Simulation summary

Q: What does PET-OMat-S (machine-learned potential) give for ordered Nb₀.₅Ta₀.₅WMo₂ (space group R3̄m, rhombohedral)?
A: The shear modulus (Hill average) is 103.9 GPa, the Young's modulus (Hill average) is 273.3 GPa, the elastic constant C11 is 380.0 GPa, the elastic constant C12 is 174.8 GPa, the elastic constant C13 is 186.6 GPa and the elastic constant C33 is 369.1 GPa.

Q: What does DFT (PBE) give for Ca2MgPbGe2 (space group P-4m2)?
A: The shear modulus (Hill average) is 12.35 GPa, the Young's modulus (Hill average) is 33.29 GPa, the elastic constant C11 is 49.77 GPa, the elastic constant C12 is 41.75 GPa, the elastic constant C13 is 18.55 GPa and the elastic constant C33 is 70.87 GPa.

Task: estimate the PET-MAD-S 1.6 (machine-learned potential) result for hafnium monocarbide (HfC) (space group P6₃/mmc, hexagonal) (B4-type starting model).
Answer: shear modulus (Hill average) 107.3 GPa, Young's modulus (Hill average) 266.1 GPa, energy relative to the rocksalt structure 247.7 meV/atom and Poisson's ratio (Hill average) 0.240
In experiments on HfC (Fm-3m), the Young's modulus is 410 GPa (reference value at or below room temperature). In experiments on HfC (cubic, Fm-3m), the Poisson's ratio is 0.18. In experiments on HfC (rock salt, Fm-3m), the shear modulus is 179 GPa.

Q: What does MEAM (force field) give for MnFeCo (space group I4mm, tetragonal)?
A: The shear modulus (Hill average) is 56.49 GPa, the Young's modulus (Hill average) is 153.0 GPa, the elastic constant C11 is 269.4 GPa, the elastic constant C12 is 103.2 GPa, the elastic constant C13 is 154.2 GPa and the elastic constant C33 is 216.3 GPa.

Task: estimate the DFT (r2SCAN) result for spinel CdY₂Se₄.
Answer: shear modulus (Hill average) 19.73 GPa, Young's modulus (Hill average) 53.18 GPa, elastic constant C11 75.94 GPa, elastic constant C12 49.36 GPa and elastic constant C44 25.71 GPa

Q: What does PET-OMAD-S (machine-learned potential) give for Pb₂GeSe₃ (space group P3̄m1, trigonal)?
A: The shear modulus (Hill average) is 25.28 GPa, the Young's modulus (Hill average) is 65.28 GPa, the elastic constant C11 is 83.88 GPa, the elastic constant C12 is 25.61 GPa, the elastic constant C13 is 44.25 GPa and the elastic constant C33 is 73.28 GPa.

Task: estimate the SevenNet-0 (machine-learned potential) result for Sc₆InN₇ (space group C2/m, monoclinic).
Answer: shear modulus (Hill average) 99.73 GPa and Young's modulus (Hill average) 254.4 GPa

Q: What does DFT (r2SCAN) give for rock-salt germanium monotelluride?
A: The shear modulus (Hill average) is 46.04 GPa, the Young's modulus (Hill average) is 107.2 GPa, the elastic constant C11 is 162.3 GPa, the elastic constant C12 is -1.32 GPa and the elastic constant C44 is 30.70 GPa.
Experimentally, GeTe (R3m) has a shear modulus of 23.4 GPa (ultrasonic pulse-echo time of flight). Experimentally, GeTe (rhombohedral, R3m) has a Young's modulus of 58.5 GPa (ceramic, 300 K, derived from ultrasonic sound velocities).

Q: What does PET-MAD-S 1.6 (machine-learned potential) give for ordered In₀.₅Ga₀.₅Sb (space group F4̄3m, cubic)?
A: The shear modulus (Hill average) is 23.84 GPa, the Young's modulus (Hill average) is 60.55 GPa, the highest zone-centre vibration of the computed cell is 199.6 cm⁻¹, the energy relative to the P-4m2 order is 4.598 meV/atom, the Poisson's ratio (Hill average) is 0.270 and the Vickers hardness (empirical estimate) is 3.600 GPa.

Task: estimate the PET-OMAD-S+D3(BJ) (machine-learned potential) result for LiPSe₂ (space group Cc, monoclinic).
Answer: shear modulus (Hill average) 25.16 GPa, Young's modulus (Hill average) 61.43 GPa, highest zone-centre vibration of the computed cell 385.1 cm⁻¹, Poisson's ratio (Hill average) 0.221, longitudinal speed of sound in a polycrystal 3.972 km/s and transverse speed of sound in a polycrystal 2.378 km/s

Task: estimate the PET-OMAD-S (machine-learned potential) result for RbMgBi (space group P4/nmm).
Answer: shear modulus (Hill average) 11.14 GPa, Young's modulus (Hill average) 27.69 GPa, elastic constant C11 38.34 GPa, elastic constant C12 8.91 GPa, elastic constant C13 10.71 GPa and elastic constant C33 25.98 GPa

Task: estimate the PET-MAD-S 1.6 (machine-learned potential) result for ordered WGe₀.₆Si₁.₄ (space group Fmm2, orthorhombic).
Answer: shear modulus (Hill average) 161.9 GPa and Young's modulus (Hill average) 379.3 GPa

Task: estimate the GFN1-xTB (tight binding) result for rock-salt VN (space group Fm-3m).
Answer: shear modulus (Hill average) 44.07 GPa, Young's modulus (Hill average) 121.3 GPa, elastic constant C11 214.2 GPa, elastic constant C12 137.2 GPa, elastic constant C44 48.24 GPa and Poisson's ratio (Hill average) 0.376
When it is measured, the shear modulus is 159 GPa (isotropic average) and the Young's modulus is 357 GPa (NaCl type). When VN (Fm-3m) is measured, the C11 is 533 GPa (film, line-focus acoustic microscopy), the C12 is 135 GPa (film, line-focus acoustic microscopy), the C44 is 133 GPa (film, line-focus acoustic microscopy) and the Poisson's ratio is 0.256 (film, VRH average of measured elastic constants).

Q: What does MACE-MPA-0 (machine-learned potential) give for InNaO (space group P4/mmm, tetragonal)?
A: The shear modulus (Hill average) is 37.92 GPa, the Young's modulus (Hill average) is 94.36 GPa and the highest zone-centre vibration of the computed cell is 376.1 cm⁻¹.

Task: estimate the DFT (PBEsol) result for GaAl2B3Sb6 (space group P3m1).
Answer: shear modulus (Hill average) 36.20 GPa, Young's modulus (Hill average) 92.14 GPa, elastic constant C11 108.5 GPa, elastic constant C12 44.47 GPa, elastic constant C13 34.54 GPa and elastic constant C33 171.2 GPa

Task: estimate the SevenNet-0 (machine-learned potential) result for Ti₂CO (space group P6̄m2, hexagonal).
Answer: shear modulus (Hill average) 110.4 GPa, Young's modulus (Hill average) 283.9 GPa, elastic constant C11 385.0 GPa, elastic constant C12 154.7 GPa, elastic constant C13 116.8 GPa and elastic constant C33 440.4 GPa

Task: estimate the PET-MAD-S 1.6 (machine-learned potential) result for In2GaTe2Se (space group Immm).
Answer: shear modulus (Hill average) 21.56 GPa, Young's modulus (Hill average) 55.39 GPa, Poisson's ratio (Hill average) 0.285, longitudinal speed of sound in a polycrystal 3.326 km/s, transverse speed of sound in a polycrystal 1.825 km/s and elastic Debye temperature 201.7 K

Q: What does PET-MAD-S 1.6 (machine-learned potential) give for BAlAs2 (space group P-4m2)?
A: The shear modulus (Hill average) is 64.44 GPa, the Young's modulus (Hill average) is 155.0 GPa, the elastic constant C11 is 173.5 GPa, the elastic constant C12 is 24.11 GPa, the elastic constant C13 is 52.58 GPa and the elastic constant C33 is 180.1 GPa.

Task: estimate the EAM (force field) result for AgCuAl (space group P3m1).
Answer: shear modulus (Hill average) 37.22 GPa, Young's modulus (Hill average) 101.2 GPa, elastic constant C11 180.6 GPa, elastic constant C12 95.32 GPa, elastic constant C13 84.27 GPa and elastic constant C33 192.5 GPa

Q: What does MACE-MPA-0 (machine-learned potential) give for BiMnO2S (space group P4mm) (remark: doubtful: it relaxed to a cell whose proportions differ from the given one's by over 8%)?
A: The shear modulus (Hill average) is 40.44 GPa, the Young's modulus (Hill average) is 107.3 GPa, the elastic constant C11 is 191.4 GPa, the elastic constant C12 is 81.59 GPa, the elastic constant C13 is 71.06 GPa and the elastic constant C33 is 123.0 GPa.

Q: What does rigid-ion Morse (force field) give for GeTiO₄ (space group Cmmm, orthorhombic) (with the lattice vectors of GeSiO₄)?
A: The shear modulus (Hill average) is 191.7 GPa, the Young's modulus (Hill average) is 498.6 GPa, the Poisson's ratio (Hill average) is 0.300, the longitudinal speed of sound in a polycrystal is 10.80 km/s, the transverse speed of sound in a polycrystal is 5.770 km/s and the elastic Debye temperature is 927.1 K.

Task: estimate the SevenNet-l3i5 (machine-learned potential) result for Li4SnH4 (space group I4/m) (remark: doubtful: it relaxed to a cell whose proportions differ from the given one's by over 8%).
Answer: shear modulus (Hill average) 19.64 GPa, Young's modulus (Hill average) 50.73 GPa, elastic constant C11 59.47 GPa, elastic constant C12 20.37 GPa, elastic constant C13 36.96 GPa and elastic constant C33 65.74 GPa

Q: What does PET-OMat-S (machine-learned potential) give for Fe3CoB4 (space group Pm)?
A: The shear modulus (Hill average) is 144.1 GPa, the Young's modulus (Hill average) is 365.5 GPa, the Poisson's ratio (Hill average) is 0.268, the longitudinal speed of sound in a polycrystal is 8.013 km/s, the transverse speed of sound in a polycrystal is 4.513 km/s and the elastic Debye temperature is 750.2 K.

Task: estimate the MACE-MPA-0 (machine-learned potential) result for In₂GeSiO₇ (space group Cm, monoclinic).
Answer: shear modulus (Hill average) 51.88 GPa, Young's modulus (Hill average) 137.3 GPa, Poisson's ratio (Hill average) 0.323, longitudinal speed of sound in a polycrystal 6.202 km/s, transverse speed of sound in a polycrystal 3.172 km/s and elastic Debye temperature 450.5 K

Task: estimate the DFT (PBE) result for cubic perovskite SrNbO₃ (space group Pm3̄m, cubic).
Answer: shear modulus (Hill average) 88.25 GPa, Young's modulus (Hill average) 227.0 GPa, elastic constant C11 356.2 GPa, elastic constant C12 86.89 GPa, elastic constant C44 66.09 GPa and Poisson's ratio (Hill average) 0.286

Task: estimate the SevenNet-l3i5+D3(BJ) (machine-learned potential) result for MgSn₅O₆ (space group Cm, monoclinic) (remark: doubtful: the cell is unstable against strain in DFT).
Answer: shear modulus (Hill average) 18.83 GPa, Young's modulus (Hill average) 48.08 GPa, Poisson's ratio (Hill average) 0.276, longitudinal speed of sound in a polycrystal 3.285 km/s, transverse speed of sound in a polycrystal 1.826 km/s and elastic Debye temperature 233.2 K

Q: What does PET-OMat-S (machine-learned potential) give for metallic lithium (Li) (space group Im3̄m, cubic)?
A: The shear modulus (Hill average) is 3.77 GPa, the Young's modulus (Hill average) is 10.32 GPa, the elastic constant C11 is 13.96 GPa, the elastic constant C12 is 12.72 GPa and the elastic constant C44 is 9.79 GPa.
In the lab, Li (Im-3m) shows a shear modulus of 4.4 GPa (Voigt-Reuss-Hill average of measured elastic constants), a Young's modulus of 10.7 GPa (298 K, Hill average of elastic constants measured by nanoindentation), a C11 of 13.5 GPa (cubic, single crystal, 298 K, adiabatic), a C12 of 11.44 GPa (bcc, single crystal, 298 K) and a C44 of 10.8 GPa (bcc, single crystal, 78 K, adiabatic).

Q: What does PBE+D3(BJ) give for Zn₃S₂Se (space group I4̄m2, tetragonal)?
A: The shear modulus (Hill average) is 30.74 GPa, the Young's modulus (Hill average) is 80.69 GPa, the elastic constant C11 is 121.9 GPa, the elastic constant C12 is 34.61 GPa and the elastic constant C13 is 59.30 GPa.

Task: estimate the DFT (PBE) result for disodium oxide (Na₂O) (space group Fm3̄m, cubic).
Answer: shear modulus (Hill average) 29.70 GPa, Young's modulus (Hill average) 72.91 GPa, elastic constant C11 101.6 GPa, elastic constant C12 16.06 GPa and elastic constant C44 23.19 GPa

Task: estimate the PET-OMAD-S (machine-learned potential) result for YSc2AlN4 (space group P2/m).
Answer: shear modulus (Hill average) 127.6 GPa, Young's modulus (Hill average) 313.4 GPa, Poisson's ratio (Hill average) 0.228, longitudinal speed of sound in a polycrystal 8.701 km/s, transverse speed of sound in a polycrystal 5.167 km/s and elastic Debye temperature 757.6 K

Task: estimate the MACE-MPA-0 (machine-learned potential) result for copper gallium oxide (CuGaO₂) (space group R3m, rhombohedral).
Answer: shear modulus (Hill average) 24.99 GPa, Young's modulus (Hill average) 69.02 GPa, elastic constant C11 188.2 GPa, elastic constant C12 128.9 GPa, elastic constant C13 63.62 GPa and elastic constant C33 89.71 GPa

Q: What does PET-OMat-S (machine-learned potential) give for Ni₂PI (space group P6̄m2, hexagonal)?
A: The shear modulus (Hill average) is 15.69 GPa, the Young's modulus (Hill average) is 44.45 GPa, the elastic constant C11 is 132.3 GPa, the elastic constant C12 is 69.89 GPa, the elastic constant C13 is 66.90 GPa and the elastic constant C33 is 126.0 GPa.